Calculated properties

- α-BaZn2As2 in Pnma: r2SCAN formation energy -0.82 eV/atom
- thiospinel ZnCr2S4: PBE+U (remark: without LO-TO splitting) highest zone-center phonon frequency 360 cm-1
- clinopyroxene CaFeSi2O6: r2SCAN0 elastic constant C33 279 GPa, elastic constant C44 71.7 GPa, elastic constant C66 27.8 GPa
- Tb3Fe5O12 in Ia-3d: BLYP isotropic shear modulus 65.4 GPa, isotropic Young's modulus 169 GPa, isotropic Poisson's ratio 0.296, elastic constant C11 223 GPa, elastic constant C12 95.6 GPa, elastic constant C13 95.6 GPa
- Sr2CuO2Cl2 in I4/mmm: HSE06+D3 spin moment of Cu 0.67 μB; vs measured: ordered moment = 0.34 μB (for Cu, neutron scattering)
- β-Mo2N: r2SCAN+D4 spin moment of Mo 0.00 μB
- crednerite CuMnO2: BEEF-vdW lattice constant a 5.795 Å, lattice constant b 2.911 Å, lattice constant c 5.945 Å, cell angle β 103.55 degrees; vs measured: a = 5.592, b = 2.883, c = 5.892 Å (on the paper's own axes)
- CuInTe2 in I-42d: BLYP longitudinal speed of sound 3.30 km/s, transverse speed of sound 1.84 km/s, Debye temperature 187 K; vs measured: longitudinal speed of sound = 3.516 km/s (polycrystal, 295 K, ultrasonic pulse-echo), transverse speed of sound = 1.85 km/s (at room temperature, by ultrasonic pulse-echo, on a polycrystal), Debye temperature = 195 K (chalcopyrite, calorimetric, 0 K value, low-temperature specific heat)
- β-PbF2, at the r2SCAN geometry: r2SCAN with independent particles and HSE06's gap, at long wavelengths refractive index 1.80, birefringence 0.000; vs measured: refractive index = 1.767 (CaF2 type, at 589 nm)
- monoclinic NiP2: optB86b-vdW lattice constant a 6.405 Å, lattice constant b 5.609 Å, lattice constant c 5.620 Å, cell angle β 119.58 degrees; vs measured: a = 6.374, b = 5.616, c = 5.629 Å (single crystal, 100 K, single-crystal X-ray diffraction, on the paper's own axes)
- Lu5Sn3 in P6_3/mcm: MACE-MPA-0 (a learned potential that was trained on PBE), at its own relaxed structure and not DFT's volume 26.7 Å³/atom
- bismuthinite (Bi2S3): r2SCAN+rVV10, under hydrostatic pressure bulk modulus 34 GPa; vs measured: bulk modulus = 38.9 GPa (powder, pressure-volume equation of state)